Computed values

monoclinic V2MoTe6 (C2/m), [100] axis strained uniaxially by +0.75% | rVV10 | DOS near E_F (about ±0.2 eV): 0.447 states/eV per atom | strain energy per atom: 0.095 meV atom⁻¹ | uniaxial stress (+ tensile, − compressive): 0.174 GPa
CoPtGeSi (Pmc21) | mBEEF (remark: doubtful: it includes the strain energy of another functional's geometry) | ΔE_f: -0.53 eV/atom
antiperovskite Cr3SnN | HSE12 | largest local magnetic moment (spin contribution): 2.822 μB
rhombohedral HgIrF6 (R-3) | DFT-PBEsol | C13: 25.77 GPa | C33: 49.12 GPa | C44: 14.73 GPa | largest local magnetic moment (spin contribution): 0.551 μB | Poisson's ratio ν_H in the Hill approximation: 0.364 | polycrystalline longitudinal sound velocity: 2.288 km/s
rhombohedral AlGa4Sb3As2 (R3m) | PET-OMat-S (machine-learned potential) | ΔE_f: -0.20 eV/atom
Mo2RhS2Se4 (P3m1) | r2SCAN+rVV10 | DOS near E_F (about ±0.2 eV): 0.261 states/eV per atom
cubic ScWF6 (Fm-3m) | mBEEF | ΔE_f: -2.91 eV/atom
tetragonal KLaSn2O6 (I-42m), ε_biax = +2% in the (001) plane | DFT-PBEsol | volume: 13.6 Å³ per atom
hexagonal PdCuIn2 (P-6m2) | HISS | volume: 18.2 Å³ per atom
tetragonal FeCu4S5 (I-4) | MACE-MPA-0 (machine-learned potential) | compression modulus: 74 GPa
trigonal PdCu2Te6 (P-31m) | SCAN | DOS near E_F (about ±0.2 eV): 0.515 states/eV per atom
orthorhombic MoPd4Ag (Pmmm), +2.4% biaxial strain parallel to (010), zero out-of-plane strain | DFT-r2SCAN | DOS near E_F (about ±0.2 eV): 0.566 states/eV per atom | strain energy per atom: 19.87 meV atom⁻¹ | average of the two in-plane principal stresses (tension taken as positive): 8.134 GPa
tetragonal TiPd2Co (P4/mmm) | DFT-PBEsol (remark: without LO-TO splitting) | highest-frequency Γ mode without LO–TO splitting: 237 cm⁻¹
TaCo2Al (Fm-3m), +2% biaxial strain in the (110) plane, other dimensions held | DFT-PBEsol | total magnetic moment per atom: 0.49 μB/atom [experiment: unstrained TaCo2Al (Fm-3m): saturation moment per atom 0.375 μB]
monoclinic C5Cl3MnO5Sn (P21/c), ε_biax = +2% in the (001) plane | r2SCAN+rVV10 | lattice constant a: 14.07 Å | b-axis lattice constant: 13.19 Å | lattice parameter c: 12.65 Å | mass per unit volume: 2.394 g/cm^3 | avg. NN distance r_NN: 1.507 Å | shortest Mn–neighbor distance in the first coordination shell: 1.820 Å [experiment: C5Cl3MnO5Sn (P21/c): a = 14.1, b = 13.38, c = 13.27 Å (crystal structure determination, on the paper's own axes)]
monoclinic TiSn2S2Te2Se2 (C2/m), -3% biaxial strain parallel to (100), zero out-of-plane strain | r2SCAN+D3(BJ) | avg. NN distance r_NN: 2.592 Å | shortest Se–neighbor distance in the first coordination shell: 2.569 Å | d_max from Se to its first coordination shell: 2.678 Å